At the LDA (VWN) level, alpha-SnSe (Pnma, orthorhombic) shows a harmonic mean of the directional hole effective masses of 0.301 m0. As measured, it has a hole mass of 0.15 m_e (orthorhombic, distorted NaCl).
According to DFT-r2SCAN, TaPt₃ (Fm3̄m, cubic) has a cell volume per atom of 15.9 Å3/atom. When TaPt3 (Pmmn) is measured, the volume is 15.39 Å³/atom (diffraction).
At the rev-vdW-DF2 level, VClBr₃ (Pmn2₁, orthorhombic) shows a magnetization M of 0.20 μB per atom.
At the r2SCAN+rVV10 level, Ge₂TeSe₆ (C2/m, monoclinic) shows a unit-cell edge length a of 16.20 Å, a unit-cell parameter b of 3.706 Å, a lattice parameter c of 7.633 Å, a crystal density of 5.590 g cm⁻³, a ⟨dNN⟩ of 2.591 Å and an angle β between the conventional lattice vectors a and c of 104.4 deg.
At the MS2 level, AuAlSiSe₄ (I4̄, tetragonal) shows a harmonic mean of the directional hole effective masses of 1.062 m0.
According to DFT (LDA), CdSbS2Cl (C2/m) has a calculated band gap Eg of 1.41 eV.
At the GW (G₀W₀@r2SCAN) level, Ca2CdO3 (P-3m1) (on the lattice of Ca2MgO3) shows a calculated min. direct gap of 5.095 eV.
At the HLE17 level, CsNaO₂ (C2/c, monoclinic) shows a calculated band gap Eg of 3.35 eV.
According to DFT-HSE06, TlNO₂ (P3₁21, trigonal) (remark: doubtful) has a harmonic mean of the directional hole effective masses of 1.726 m0.
According to DFT-PBEsol, Li₄HF₃ (Pm3̄m, cubic) has a calculated min. direct gap of 6.831 eV.
At the HISS level, MnNi6 (C2/m) shows a calculated band gap Eg of 0.00 eV.
According to DFT-PBEsol, MnFeGe (Pmmn, orthorhombic) (under biaxial strain of +0.8% in the (001) plane) has a largest Fe–ligand distance in the first coordination shell of 2.685 Å and a strain along the (001) plane normal of -0.592 %.
According to DFT-r2SCAN, Pd2Co3Ni2 (R3m) has a magnetization M of 1.12 μB per atom.
At the PET-OMat-S (machine-learned potential) level, Nb5MoC3N3 (P3m1) shows a bulk modulus B0 of 297 GPa.
At the DFT-r2SCAN level, FeCu₃C₆N₆ (P3̄1m, trigonal) shows a magnetization M of 0.06 μB per atom.
According to DFT-PBEsol, RhCo₂Ni (Pmm2, orthorhombic) has a unit-cell edge length a of 2.551 Å, a unit-cell parameter b of 4.062 Å, a lattice parameter c of 4.385 Å, a crystal density of 10.21 g cm⁻³, a ⟨dNN⟩ of 2.478 Å and a minimum first-shell distance around Co of 2.458 Å.